We ran HSE06 on magnesium metagermanate (R32) and found that its theoretical minimum vertical band gap is 4.877 eV. Experimentally, MgGeO3 (Pbca) has an optical gap of 5.68 eV (polycrystal, 295 K, diffuse reflectance). When In3GaSe4 (Pm) ([100] axis strained uniaxially by -1.2%) is calculated with r²SCAN+D4, the reciprocal of the direction-averaged inverse hole effective mass is 0.214 m₀. We ran r²SCAN+D3(BJ) on magnesium tin nitride (P3m1) and found that its volume per atom is 13.9 Å³/atom. When In2AlAs3 (I-4m2) (keeping the In2AlP3 lattice) is calculated with PET-OMAD-S (machine-learned potential) (remark: without LO-TO splitting), the highest Γ-point phonon frequency is 385 1/cm.